First-principles data

r2SCAN meta-GGA predicts that SnZnCuAgTe<sub>4</sub> (space group Ama2, #40) has an E<sub>f</sub> of -0.2 eV per atom.
DFT (PBEsol) gives Mo<sub>2</sub>FeB<sub>2</sub> (molybdenum iron boride) (space group P4/mbm, #127) an E<sub>f</sub> of -0.5 eV per atom.
BEEF-vdW gives Pd<sub>4</sub>Mn<sub>3</sub> (space group C2/m, #12) (remark: not the ground state) an E<sub>f</sub> of -0.2 eV per atom.
rev-vdW-DF2 predicts that TaHf<sub>4</sub>Se<sub>5</sub>Te<sub>5</sub> (space group P3m1, #156) has an E<sub>f</sub> of -1.0 eV per atom.
HSE06 hybrid DFT predicts that Bi<sub>2</sub>Ba<sub>3</sub>O<sub>7</sub> (space group I4/mmm, #139) (remark: doubtful: it includes the strain energy of another functional's geometry) has an E<sub>f</sub> of -2.0 eV per atom.
PBEsol+D3 predicts that PbCu<sub>2</sub>As<sub>2</sub> (space group I-42d, #122) has an E<sub>f</sub> of 0.3 eV per atom.
DFT (PBEsol) gives GaSe (gallium selenide) (space group Fm-3m, #225) an E<sub>f</sub> of -0.4 eV per atom. In the lab, GaSe (P-6m2) shows a formation enthalpy of -159 kJ/mol (298 K).
SevenNet-0 (machine-learned potential) predicts that LaCuF6 (space group R-3m) has an E<sub>f</sub> of -2.6 eV per atom.